DFT (PBEsol) gives As2In4NP (space group Cm, monoclinic) (uniaxial strain ε = +2% along [001]) an atomic volume of 24.0 Å³/atom. DFT (PBEsol) gives HfAgGa (space group P-6m2) a ⟨ρλ⟩ (orientational average) of 12.83 10⁻¹⁶ Ω m², a ρλ figure of merit for basal-plane transport of 18.07 10⁻¹⁶ Ω m², a ρλ along the c-axis of 8.123 10⁻¹⁶ Ω m², a Hill-averaged Poisson ratio of 0.287, a polycrystalline P-wave velocity of 4.398 km/s and a polycrystalline transverse sound velocity of 2.405 km/s. MS1 predicts that BaLaNa2 (space group P4/mmm, tetragonal) (remark: doubtful) has a ⟨vF⟩ of 2.593 10⁵ m/s. DFT (r2SCAN) predicts that In3GaSeS3 (space group Pm) (-2% biaxial strain in the (001) plane) has a calculated lowest direct band-gap energy E_dir of 2.022 eV. PET-OMat-S+D3(BJ) (machine-learned potential) predicts that CdHgSe4Zn2 (space group P-42m, tetragonal) has a bulk modulus K of 55 GPa. DFT (PBEsol) predicts that O5SiSr3 (space group I4/mcm, tetragonal) has a static εr of 23.2. rMS-RPBEl gives CaCuO2 (space group P4/mmm, tetragonal) (uniaxial strain ε = +1.5% along [110]) a mean density of states in a window of roughly ±0.2 eV centred on EF of 0.178 states/eV per atom, a ⟨vF⟩ of 6.740 10⁵ m/s, an energy difference ΔE with respect to the unstrained lattice of 2.054 meV/atom and an axial stress under uniaxial loading (tensile positive) of 4.122 GPa. hybrid DFT (HSE06) gives CsK2O8P2Sc (space group P-3m1, trigonal) an atomic volume of 14.9 Å³/atom. When CsK2O8P2Sc (P-3m1) is measured, the volume is 14.72 Å³/atom (293 K, diffraction). rVV10 gives S3Se3Sn2Ti (space group R3, rhombohedral) an E_form of -0.63 eV/atom. SOGGA gives MoSi4TiV2 (space group Pmm2, orthorhombic) a calculated band gap of 0.00 eV. hybrid DFT (HSE06) gives GeRu2SiSr (space group I4mm, tetragonal) a mean density of states in a window of roughly ±0.4 eV centred on EF of 0.215 states/eV per atom, a frequency of the highest optical mode at Γ in the computed cell of 410.5 1/cm and an energy of mixing ΔE_mix (reference states: SrRu2Ge2 and SrRu2Si2, both in space group I4/mmm) of -3.079 meV/atom. DFT (PBEsol) predicts that Cd2MgTe4Zn (space group R3m, rhombohedral) has a θD^el of 175.3 K. DFT (PBEsol) predicts that CGa2Ru2Y (space group P4/mmm, tetragonal) has a single-crystal elastic constant C33 of 261.2 GPa, a single-crystal elastic constant C44 of 67.34 GPa, a Hill-averaged Poisson ratio of 0.267, a polycrystalline P-wave velocity of 6.141 km/s, a polycrystalline transverse sound velocity of 3.462 km/s and a θD^el of 465.3 K. hybrid DFT (HSE06) gives Au2BaGa (space group R-3m, rhombohedral) a bulk modulus K of 53 GPa. GAM predicts that CaCu2GeTe4 (space group I-42m, tetragonal) (-2.4% isotropic strain within the (100) plane) has an energy difference ΔE with respect to the unstrained lattice of 4.475 meV/atom and a mean biaxial stress (tension positive) of -0.847 GPa. DFT (r2SCAN) predicts that AlGaN3Sc (space group I4mm, tetragonal) has a lattice parameter along the a axis of 3.056 Å, a lattice parameter c of 12.65 Å, a ρ of 5.165 g cm⁻³, an average nearest-neighbor distance of 2.029 Å, a smallest first-neighbour distance of aluminum of 1.977 Å and a longest Al bond length in the first coordination shell of 2.161 Å. WC predicts that AgTeF6 (space group Fm-3m) has a mean density of states in a window of roughly ±0.2 eV centred on EF of 0.170 states/eV per atom. DFT (PBEsol) gives BiNa2SeTe3Y (space group Pm, monoclinic) (-1% isotropic strain within the (010) plane) an energy difference ΔE with respect to the unstrained lattice of 1.220 meV/atom and a mean biaxial stress (tension positive) of -0.660 GPa. DFT (PBEsol) predicts that BiInSb2Se6 (space group Imm2, orthorhombic) has an E_form of -0.17 eV/atom. GW (G0W0@r2SCAN) gives InB3N4 (space group Cm) (+1% biaxial strain in the (001) plane) a calculated lowest direct band-gap energy E_dir of 1.870 eV. DFT (PBEsol) predicts that CoLuOP (space group P4/nmm, tetragonal) (-1.5% isotropic strain within the (001) plane) has a frequency of the lowest Γ-point optical mode (negative values denote imaginary frequencies) of 75.56 1/cm. DFT (PBEsol) gives LiCa2NSe (space group P4/mmm) (remark: doubtful) a static εr of 22.2. rVV10 predicts that F2O6Sb2Ti (space group P-3, trigonal) has a frequency of the lowest Γ-point optical mode (negative values denote imaginary frequencies) of 71.78 1/cm. hybrid DFT (HSE06) predicts that AgCl6Fr2Mo (space group Fm-3m, cubic) has a largest atomic spin magnetic moment of 2.323 μ_B. DFT (r2SCAN) predicts that O8P2SrTa (space group C2/m, monoclinic) (+2% isotropic strain within the (001) plane) has a frequency of the lowest Γ-point optical mode (negative values denote imaginary frequencies) of 45.58 1/cm. vdW-DF-cx gives Pt3TeS5 (space group Cm) an atomic volume of 19.4 Å³/atom. LDA (VWN) gives GaPdSc (space group P-6m2, hexagonal) a mean density of states in a window of roughly ±0.2 eV centred on EF of 0.603 states/eV per atom and a ⟨vF⟩ of 4.292 10⁵ m/s. r2SCAN+rVV10 predicts that CoCu2 (space group P-62m) has a magnetic moment of 0.59 μB per atom. AM05 predicts that Ag2Cu2LaMg (space group P-3m1, trigonal) has a mean density of states in a window of roughly ±0.2 eV centred on EF of 0.416 states/eV per atom. r2SCAN0 gives As2Na4Zn (space group R-3m, rhombohedral) (-2.4% isotropic strain within the (0001) plane) a calculated lowest direct band-gap energy E_dir of 2.257 eV. DFT (PBEsol) predicts that CaLaSe2 (space group P4/mmm) has an atomic volume of 26.4 Å³/atom. hybrid DFT (HSE06) predicts that Ag4Al2CuZn (space group Cmmm, orthorhombic) has an atomic volume of 15.8 Å³/atom.